DFT results

At the LDA level, CO2 (space group R-3c) shows a volume per atom of 12.1 A^3/atom. In experiments on CO2 (Pa-3), the volume is 14.82 Å³/atom (150 K, diffraction).
According to TM, CsSnBiBr6 (space group P312) has a volume per atom of 42.9 A^3/atom.
According to PET-OMat-S (machine-learned potential), U2NiCdSn2 (space group P-6m2) has a volume per atom of 21.6 A^3/atom.
According to HISS, ZrTiVN4 (space group Cmc21) has a volume per atom of 9.9 A^3/atom.
According to r2SCAN, Sc2Mn2Ga2C (space group C2/m) (under 20 GPa pressure) has a volume per atom of 12.9 A^3/atom.
At the PBEsol level, CuNi5Al2 (space group I4/mmm) shows a volume per atom of 11.0 A^3/atom.
According to SevenNet-0 (machine-learned potential), Nb6C5As (space group P-31m) has a volume per atom of 12.6 A^3/atom.
At the PBEsol level, Gd3S2F4 (space group I4/mmm) (+1.5% axial strain in the [001] direction) shows a volume per atom of 16.2 A^3/atom.
According to r2SCAN+rVV10, Ti2SSeTe2 (space group R3m) has a volume per atom of 24.2 A^3/atom.
According to GFN1-xTB (tight binding), SiSn (space group I-4) (+0.8% biaxial strain in the (001) plane) has a volume per atom of 26.9 A^3/atom.
At the r2SCAN level, Zr2Ta2NbCo (space group C2/m) (+2% axial strain in the [001] direction) shows a volume per atom of 18.8 A^3/atom.
According to r2SCAN, BaRhO6Br (space group P312) (remark: doubtful: two programs disagree under PBEsol) has a volume per atom of 14.6 A^3/atom.
According to r2SCAN, Ga6As3Sb2Bi (space group C2/m) has a volume per atom of 21.7 A^3/atom.
According to r2SCAN, NaCa3Ta4N8 (space group R-3m) has a volume per atom of 12.0 A^3/atom.
At the PBEsol level, GeBi2S2Te2 (space group Imm2) shows a volume per atom of 29.0 A^3/atom.
At the rev-vdW-DF2 level, HfZrI4Cl2 (space group C2) (biaxial ε∥ = +1%, (001) plane) shows a volume per atom of 35.1 A^3/atom.
At the PET-OMAD-S+D3(BJ) (machine-learned potential) level, C9H5N (space group P-1) (under 3 GPa pressure) shows a volume per atom of 8.7 A^3/atom. As measured, C9H5N (P-1) at ambient pressure has a volume of 11.57 Å³/atom (173 K, diffraction).
According to rVV10, C4H4TlI3N2 (space group P-1) has a volume per atom of 20.2 A^3/atom.
According to PET-OMat-S (machine-learned potential), Nb3Cr3Ge2 (space group R32) has a volume per atom of 14.7 A^3/atom.
At the PET-MAD-S 1.6+D3(BJ) (machine-learned potential) level, lutetium orthotantalate (space group Cmc21) (+2% axial strain in the [001] direction) shows a volume per atom of 12.9 A^3/atom. As measured, unstrained LuTaO4 (P2/c) has a volume of 11.92 Å³/atom (diffraction).
At the MACE-MPA-0 (machine-learned potential) level, TaV2Ge2 (space group P4/mbm) shows a volume per atom of 14.8 A^3/atom.
At the MEAM (force field) level, CoFe6Ni7 (space group P4/mmm) shows a volume per atom of 11.4 A^3/atom.
At the r2SCAN level, Au5Al (space group P4/mmm) (biaxial ε∥ = +0.8%, (001) plane) shows a volume per atom of 17.3 A^3/atom.
At the PBEsol level, ZrTiFe7 (space group Cm) shows a volume per atom of 12.5 A^3/atom.